Simulation summary

- CuAgP2N4 (P2221), m/n superlattice, m = 2, n = 2: HSE06 hybrid DFT computed electronic band gap 3.48 eV
- full-Heusler Sr2AuBi: DFT-LDA computed electronic band gap 0.36 eV
- RbK2Cu3P2 (R-3m): TASK computed electronic band gap 1.90 eV
- BeCu2SiSe2S2 (Amm2), m/n superlattice, m = 1, n = 1: HSE03 (remark: doubtful: the cells may differ in a second way, such as a distortion that only some of them made, so their differences needn't come from the stated change) computed electronic band gap 0.49 eV
- LaRuAl3 (Pm-3m): HSE06 hybrid DFT computed electronic band gap 0.00 eV
- chalcopyrite magnesium silicon phosphide: HSE06 hybrid DFT computed electronic band gap 2.01 eV; vs expt.: band gap 2.34 eV (chalcopyrite, UV-vis-NIR transmittance)
- Hf2Zr2RuRh3 (Cm), 2 + 2 superlattice: DFT-LDA computed electronic band gap 0.00 eV
- rock-salt silver bromide: WC computed electronic band gap 0.48 eV; vs expt.: band gap 2.5 eV (powder, UV-vis diffuse reflectance)
- IrSnS (P21/c): r2SCAN+SOC computed electronic band gap 0.56 eV
- L12 TiPt3 (Pm-3m): HSE06 hybrid DFT computed electronic band gap 0.00 eV
- SrPt3B (P4mm): HSE06 hybrid DFT computed electronic band gap 0.00 eV
- 1T-germanium disulfide (P-3m1): DD-RSH-CAM computed electronic band gap 1.81 eV; vs expt.: GeS2 (amorphous): optical gap 3.15 eV